ordered FeGe1.5Si0.5 (space group Fmm2), strained +4.5% in shear between [001] and [010]; PBE; calculated energy band gap: 0.00 eV
Cd2CrGe2 (space group Imm2), on the lattice of Hg2CrGe2; PBE; calculated energy band gap: 0.00 eV
K5AgTe3 (space group P-62m); PBE; calculated energy band gap: 1.22 eV
AlGaP2Se8 (space group C2); r²SCAN; calculated energy band gap: 1.43 eV
Hf2SnGeO8 (space group Immm), uniaxial strain ∥ [100]: -2.4%; HSE06@PBE; calculated energy band gap: 3.97 eV
FeCuMn4O8 (space group F-43m); PBEsol (remark: not the ground state); calculated energy band gap: 0.00 eV
K2As2SnS6 (space group P-3); r²SCAN; calculated energy band gap: 1.28 eV; vs measured: band gap 1.89 eV (powder, diffuse reflectance)
Cu3Sn (space group Fm-3m), on the lattice of Ge3Sn; PW91; calculated energy band gap: 0.00 eV; vs measured: unstrained Cu3Sn (Cmcm): band gap 0 eV (metallic, no gap)
AlSc2Ga3N6 (space group P3m1); r²SCAN; calculated energy band gap: 1.84 eV
TiSnS4 (space group P3m1), under an applied pressure of 1 GPa; LDA (remark: doubtful: the gap is so narrow that the bands may be crossed or inverted); calculated energy band gap: 0.14 eV
orthorhombic perovskite NaTaO3 (space group Pnma), under an applied pressure of 6 GPa; PBEsol; calculated energy band gap: 2.86 eV; vs measured: NaTaO3 (perovskite, Pnma) at ambient pressure: band gap 4.0 eV (powder, diffuse reflectance)
cubic LaAlO3 (space group Pm-3m); HSE06; calculated energy band gap: 4.93 eV; vs measured: LaAlO3 (perovskite, R-3c): band gap 5.6 eV
GeSi2 (space group I-4m2), uniaxial strain ∥ [001]: +2%; GW (G₀W₀@PBE); calculated energy band gap: 0.93 eV
cubic LiI, under an applied pressure of 3 GPa; r2SCAN+SOC; calculated energy band gap: 4.64 eV; vs measured: LiI (rock salt, Fm-3m) at ambient pressure: band gap 6.1 eV (mostly low-temperature values)
ilmenite-type ZnTiO3 (space group R-3); GLLB-SC; calculated energy band gap: 5.22 eV; vs measured: band gap 3.1 eV
matlockite-type BaFBr (space group P4/nmm); PBE0; calculated energy band gap: 6.76 eV; vs measured: optical gap 7.6 eV (excitation spectrum threshold)
Th2Zn17 (space group R-3m), keeping the Th2Co17 lattice; PBEsol; calculated energy band gap: 0.00 eV
ordered Ge0.5Si0.5O2 (space group F-43m); SCAN; calculated energy band gap: 4.88 eV
In5AlBi6 (space group P-4m2); LDA; calculated energy band gap: 0.00 eV
CdHgSeTe (space group P3m1); SCAN; calculated energy band gap: 0.00 eV
orthorhombic BaTiO3; HSEsol; calculated energy band gap: 3.74 eV; vs measured: BaTiO3 (P4mm): band gap 3.05 eV (ceramic, 298 K)
ordered In0.5Sc0.5N (space group Pna21); PBE; calculated energy band gap: 2.06 eV
Ti3VSi4 (space group Pmmm); PW91; calculated energy band gap: 0.00 eV
ordered Cd0.5Zn0.5S (space group P3m1); HSE06; calculated energy band gap: 2.53 eV